Simulation summary

[DFT (PBEsol)] NbWO4 (space group Cmmm), -0.8% uniaxial strain along [100]: ΔE vs. the undeformed cell = 1.326 meV atom⁻¹, uniaxial stress (+ tensile, − compressive) = -4.867 GPa
[DFT (PBEsol)] monoclinic Sc2InN3 (space group C2/m), applied [001]–[010] shear of +3%: average distance from each atom to its closest neighbor = 2.228 angstrom, shortest bond length from N to its first coordination sphere = 2.193 angstrom, longest N–neighbour distance in the first coordination sphere = 2.326 angstrom
[DFT (PBEsol)] rhombohedral LiNO3 (space group R-3c): lowest optical phonon frequency at Γ (imaginary shown as negative) = 132.5 cm⁻¹, ⟨ε∞⟩ = 2.714, long-wavelength refractive index n∞ averaged over polarisation directions = 1.647, birefringence n∥ − n⊥ relative to the optic axis = -0.283 [experimental value: refractive index 1.429 (powder, at 589 nm, along c, grain immersion in white light)]
[PET-OMAD-S (machine-learned potential)] triclinic Te2Se7 (space group P1): G_VRH = 22.35 GPa, E_Hill = 53.67 GPa, VRH Poisson's ratio = 0.201, polycrystalline longitudinal sound velocity = 3.198 km s⁻¹, aggregate shear-wave velocity VS = 1.957 km s⁻¹, elastic-constant Debye temperature TD = 218.4 K
[r2SCAN meta-GGA] hexagonal CoCu (space group P-6m2), (10-10) plane strained biaxially by +2.25%, remaining dimensions unchanged: density of states N(E) averaged over approximately EF ± 0.2 eV = 0.513 states/eV per atom, average Fermi velocity = 5.373 10⁵ m/s, degree of spin polarisation around EF = -44.24 %, largest local magnetic moment (spin contribution) = 1.904 Bohr magnetons
[PET-OMat-S (machine-learned potential)] monoclinic Sb2RuAlO6 (space group C2/m) (remark: without LO-TO splitting): highest phonon wavenumber at q = 0 (without LO–TO splitting) = 715 cm⁻¹
[DFT (PBE)] Na2TaNbO6 (space group R3), +1.5% biaxial strain in the (0001) plane, other dimensions held: ΔE vs. the undeformed cell = 5.335 meV atom⁻¹, average in-plane normal stress (+ tensile, − compressive) = 4.173 GPa
[PBE+D3(BJ)] rhombohedral Ga2Se2Te (space group R3m): E_f = -0.34 eV atom⁻¹
[PET-OMat-S (machine-learned potential)] orthorhombic ordered Zr0.5Ti0.5O2 (space group P2_12_12), biaxial ε∥ = -1.5%, (010) plane: mean atomic volume = 11.4 Å³ per atom
[DFT (PBEsol)] CdIn2Se4 (space group P-42m), +1% biaxial strain in the (001) plane, other dimensions held: orientationally averaged effective hole mass (harmonic average) = 0.763 m0, ΔE vs. the undeformed cell = 1.253 meV atom⁻¹, average in-plane normal stress (+ tensile, − compressive) = 0.772 GPa
[r2SCAN meta-GGA] zinc-blende CdSe: me* = 0.09 m0 [experimental value: CdSe (F-43m): electron mass 0.119 m_e (film, doped, 10.5 nm, 4.2 K, cyclotron resonance)]
[MACE-MPA-0 (machine-learned potential)] VMoN2 (space group P-3m1): mean atomic volume = 9.5 Å³ per atom
[r2SCAN meta-GGA] cubic TaAl12 (space group Im-3): calculated electronic band gap = 0.00 eV
[vdW-DF-cx] tetragonal NaCdSb (space group P4/nmm): E_f = -0.32 eV atom⁻¹
[WC] NaBeSb (space group P63/mmc): calculated electronic band gap = 0.90 eV
[PET-MAD-S 1.6 (machine-learned potential)] cubic Mo6AlGe (space group Pm-3): bulk modulus B0 = 188 GPa
[PBE+D3(BJ)] trigonal LiHgB2C2 (space group P-3m1): calculated electronic band gap = 0.00 eV
[LDA (VWN)] trigonal InGaAlAs3 (space group P3m1) (remark: doubtful: the gap is so narrow that the bands may be crossed or inverted): calculated min. direct gap = 0.041 eV
[r2SCAN meta-GGA] In2NP (space group P-4m2): G_VRH = 39.26 GPa, E_Hill = 103.4 GPa, single-crystal elastic constant C11 = 162.9 GPa, single-crystal elastic constant C12 = 46.11 GPa, single-crystal elastic constant C13 = 76.61 GPa, single-crystal elastic constant C33 = 121.1 GPa
[DFT (PBEsol)] Sr3AsSb (space group Pm-3m), on the lattice of Ca3AsSb: average distance from each atom to its closest neighbor = 2.937 angstrom, average nearest-neighbor distance at the 2-coordinate Sr site = 2.712 angstrom
[DFT (PBEsol)] monoclinic Ni3AuCu2Sn2 (space group Pm), biaxial ε∥ = +2.4%, (001) plane: density of states N(E) averaged over approximately EF ± 0.2 eV = 0.540 states/eV per atom, ΔE vs. the undeformed cell = 9.423 meV atom⁻¹, average in-plane normal stress (+ tensile, − compressive) = 4.476 GPa
[r2SCAN meta-GGA] Ta3AlC2 (space group P63/mmc), +1.2% biaxial strain in the (0001) plane: density of states N(E) averaged over approximately EF ± 0.4 eV = 0.204 states/eV per atom, ΔE vs. the undeformed cell = 5.901 meV atom⁻¹, average in-plane normal stress (+ tensile, − compressive) = 5.696 GPa
[GFN1-xTB (tight binding)] BC8 Sn: mean atomic volume = 30.0 Å³ per atom [experimental value: Sn (I41/amd): volume 27.05 Å³/atom (diffraction)]
[MACE-MPA-0 (machine-learned potential)] tetragonal La2YAl3O9 (space group P4/mmm): E_f = -3.42 eV atom⁻¹
[MACE-MPA-0 (machine-learned potential)] rhombohedral Cs2Al2SO3 (space group R-3m), biaxial ε∥ = -0.75%, (0001) plane: mean atomic volume = 20.7 Å³ per atom
[rev-vdW-DF2] AlP (space group P-6m2), at 2 GPa: density of states N(E) averaged over approximately EF ± 0.2 eV = 0.325 states/eV per atom, average Fermi velocity = 11.07 10⁵ m/s, enthalpy with the P63/mmc phase taken as zero = -142.8 meV atom⁻¹
[PET-MAD-S 1.6 (machine-learned potential)] trigonal Ba3SrNb2O9 (space group P-3m1), uniaxially strained by +1% along [0001]: mean atomic volume = 15.7 Å³ per atom [experimental value: unstrained Ba3SrNb2O9 (P63/mmc): volume 16.33 Å³/atom (diffraction)]
[PET-OMAD-S (machine-learned potential)] hexagonal NbGa2 (space group P6/mmm): mean atomic volume = 15.7 Å³ per atom
[DFT (PBE)] orthorhombic ordered Na0.5Li0.5C (space group Imm2), biaxial ε∥ = +1%, (010) plane (remark: without LO-TO splitting): highest phonon wavenumber at q = 0 (without LO–TO splitting) = 1874 cm⁻¹
[WC] rhombohedral CoCu3 (space group R-3m), biaxial ε∥ = -4.5%, (11-20) plane: density of states N(E) averaged over approximately EF ± 0.2 eV = 0.668 states/eV per atom, average Fermi velocity = 4.187 10⁵ m/s, degree of spin polarisation around EF = -53.05 %, largest local magnetic moment (spin contribution) = 1.551 Bohr magnetons
[DFT (PBEsol)] ThCr2Si2-type BaCo2As2: magnetization M = 0.19 μ_B/atom
[DFT (PBEsol)] orthorhombic WS3 (space group Cmce): me* = 0.37 m0